Within SevenNet-l3i5 (machine-learned potential), GaAlAsSb in R3m, no. 160 (remark: without LO-TO splitting) is found to have a maximum zone-center phonon frequency (no LO-TO splitting) of 316 cm^-1.
Within PBE+D3, hcp Li (+3.6% biaxial strain in the (11-20) plane) (remark: without LO-TO splitting) is found to have a maximum zone-center phonon frequency (no LO-TO splitting) of 312 cm^-1.
monoclinic Ga2S3 in Cc was studied in PBE+D3 (remark: without LO-TO splitting), where its maximum zone-center phonon frequency (no LO-TO splitting) equals 389 cm^-1. Experiment gives it a highest zone-centre phonon of 407 cm⁻¹ (powder, Raman scattering).
ordered In₀.₅Ga₀.₅As in P3m1, no. 156 was studied in GGA-PBEsol (remark: without LO-TO splitting), where its maximum zone-center phonon frequency (no LO-TO splitting) equals 244 cm^-1.
YCl in P-3m1 was studied in rVV10 (remark: without LO-TO splitting), where its maximum zone-center phonon frequency (no LO-TO splitting) equals 276 cm^-1.
zinc-blende InP in F4̄3m, no. 216 (+2.4% biaxial strain in the (001) plane, other dimensions held) was studied in SevenNet-l3i5+D3(BJ) (machine-learned potential) (remark: without LO-TO splitting), where its maximum zone-center phonon frequency (no LO-TO splitting) equals 328 cm^-1. Experimentally, unstrained InP (zinc blende (B3), F-43m) has a highest zone-centre phonon of 306.9 cm⁻¹ (confocal micro-Raman).
Within WC, rock-salt HfC in Fm3̄m, no. 225 (remark: without LO-TO splitting) is found to have a maximum zone-center phonon frequency (no LO-TO splitting) of 451 cm^-1.
In₃PSb₂ in Imm2, no. 44 was studied in GGA-PBEsol (remark: without LO-TO splitting), where its maximum zone-center phonon frequency (no LO-TO splitting) equals 300 cm^-1.
Within EAM (force field), hcp Cu (remark: without LO-TO splitting) is found to have a maximum zone-center phonon frequency (no LO-TO splitting) of 260 cm^-1.
Within GFN1-xTB (tight binding), fluorite-type CoSi2 in Fm-3m (+3% uniaxial strain along [110]) (remark: without LO-TO splitting) is found to have a maximum zone-center phonon frequency (no LO-TO splitting) of 339 cm^-1.
Within r²SCAN, PbSi₄Ge₅ in I4̄m2, no. 119 (remark: without LO-TO splitting) is found to have a maximum zone-center phonon frequency (no LO-TO splitting) of 398 cm^-1.
Within vdW-DF-cx, ordered Sc₀.₅Al₀.₅N in R3̄m, no. 166 (-1% biaxial strain in the (11-20) plane) (remark: without LO-TO splitting) is found to have a maximum zone-center phonon frequency (no LO-TO splitting) of 695 cm^-1.
Within GGA-PBE, PbZnSSe in R3m, no. 160 (on the lattice of PbCdSSe) (remark: without LO-TO splitting) is found to have a maximum zone-center phonon frequency (no LO-TO splitting) of 257 cm^-1.
Within PET-OMAD-S+D3(BJ) (machine-learned potential), In₃Ga₅Se₆S₂ in P3m1, no. 156 (remark: without LO-TO splitting) is found to have a maximum zone-center phonon frequency (no LO-TO splitting) of 316 cm^-1.
BiSbSeTe₂ in Imm2, no. 44 was studied in MACE-MPA-0 (machine-learned potential) (remark: without LO-TO splitting), where its maximum zone-center phonon frequency (no LO-TO splitting) equals 129 cm^-1.
Within GGA-PBE, PbSi₂C₃ in Imm2, no. 44 (+2.4% uniaxial strain along [010]) (remark: without LO-TO splitting) is found to have a maximum zone-center phonon frequency (no LO-TO splitting) of 780 cm^-1.
ordered Ge₀.₅Si₀.₅O₂ in Cmmm, no. 65 (+1.5% biaxial strain in the (001) plane, other dimensions held) was studied in PET-OMat-S (machine-learned potential) (remark: without LO-TO splitting), where its maximum zone-center phonon frequency (no LO-TO splitting) equals 805 cm^-1.
ZnAg₃ in Cmmm, no. 65 was studied in PET-MAD-S 1.6 (machine-learned potential) (remark: without LO-TO splitting), where its maximum zone-center phonon frequency (no LO-TO splitting) equals 189 cm^-1.
Zr₃C in R3̄c, no. 167 was studied in GGA-PBEsol (remark: without LO-TO splitting), where its maximum zone-center phonon frequency (no LO-TO splitting) equals 549 cm^-1.
Al4NPAs2 in Cm was studied in GFN1-xTB (tight binding) (remark: without LO-TO splitting), where its maximum zone-center phonon frequency (no LO-TO splitting) equals 483 cm^-1.
Mg₂HgZnO₄ in P4mm, no. 99 was studied in SevenNet-l3i5 (machine-learned potential) (remark: without LO-TO splitting), where its maximum zone-center phonon frequency (no LO-TO splitting) equals 542 cm^-1.
Within PET-OMat-S (machine-learned potential), TiSiC₂ in P6₃mc, no. 186 (remark: without LO-TO splitting) is found to have a maximum zone-center phonon frequency (no LO-TO splitting) of 766 cm^-1.
NiPtAl6 in P-6m2 was studied in PET-OMat-S (machine-learned potential) (remark: without LO-TO splitting), where its maximum zone-center phonon frequency (no LO-TO splitting) equals 384 cm^-1.
YSn₂Pb in P4/mmm, no. 123 was studied in PET-OMat-S (machine-learned potential) (remark: without LO-TO splitting), where its maximum zone-center phonon frequency (no LO-TO splitting) equals 132 cm^-1.